Lattice constant c, by material and method

### UCu2Si2 (I4/mmm)
| source | value | notes |
|---|---|---|
| experiment | 9.939 Å | diffraction |
| experiment | 9.946 Å | ThCr2Si2 type |
| DFT (PBEsol) | 9.939 Å | calculated |

### CaCdGe (P-62m)
| source | value | notes |
|---|---|---|
| experiment | 4.479 Å | hexagonal P-62m, powder XRD |
| DFT-LDA | 4.373 Å | calculated |
| r2SCAN meta-GGA | 4.475 Å | calculated |
| DFT (PBEsol) | 4.419 Å | calculated |

### Y2NiAl4Ge2 (I4/mmm)
| source | value | notes |
|---|---|---|
| experiment | 19.356 Å | polycrystal, powder XRD |
| r2SCAN meta-GGA | 19.31 Å | calculated |
| DFT (PBEsol) | 19.21 Å | calculated |

### ilmenite-type LiNbO3 (R-3)
| source | value | notes |
|---|---|---|
| experiment | 14.356 Å | powder, Powder X-ray Rietveld refinement |
| DFT-LDA | 13.86 Å | calculated |
| r2SCAN meta-GGA | 14.22 Å | calculated |
| DFT (PBEsol) | 14.16 Å | calculated |
| HSE06 hybrid DFT | 14.28 Å | calculated |
| DFT (PBE) | 14.43 Å | calculated |

### KS (P-62m)
| source | value | notes |
|---|---|---|
| experiment | 5.84 Å | Na2O2 type, X-ray diffraction |
| DFT (PBE) | 5.921 Å | calculated |
| r2SCAN meta-GGA | 5.839 Å | calculated |
| DFT (PBEsol) | 5.734 Å | calculated |

### RbLaS2 (R-3m)
| source | value | notes |
|---|---|---|
| experiment | 22.93 Å | X-ray diffraction |
| experiment | 22.89 Å | α-NaFeO2 type, X-ray diffraction |
| DFT (PBE) | 23.05 Å | calculated |
| HSE06 hybrid DFT | 22.98 Å | calculated |
| r2SCAN meta-GGA | 22.97 Å | calculated |
| DFT (PBEsol) | 22.63 Å | calculated |

### SmPtSn (P-62m)
| source | value | notes |
|---|---|---|
| experiment | 4.076 Å | Guinier X-ray powder diffraction |
| DFT (PBEsol) | 4.13 Å | calculated |

### TmFe4B (P6/mmm)
| source | value | notes |
|---|---|---|
| experiment | 6.985 Å | CeCo4B type, 298 K |
| experiment | 6.97 Å | CeCo4B type, 298 K |
| experiment | 6.977 Å | CeCo4B type, 298 K |
| DFT (PBE) | 7.016 Å | calculated |

### NbReSi (P-62m)
| source | value | notes |
|---|---|---|
| experiment | 3.485 Å | hexagonal ZrNiAl-type, 300 K, powder XRD |
| DFT (PBE) | 3.316 Å | calculated |
| r2SCAN meta-GGA | 3.31 Å | calculated |
| DFT (PBEsol) | 3.278 Å | calculated |

### Tl3V5O14 (P31m)
| source | value | notes |
|---|---|---|
| experiment | 5.085 Å | 296 K, diffraction |
| PBE+U | 5.504 Å | calculated |

### Cu3P (P-3m1)
| source | value | notes |
|---|---|---|
| experiment | 7.186 Å | diffraction |
| DFT (PBEsol) | 7.136 Å | calculated |

### Sr3Fe2O5F2 (I4/mmm)
| source | value | notes |
|---|---|---|
| experiment | 21.383 Å | powder XRD |
| PBE+U | 21.62 Å | calculated |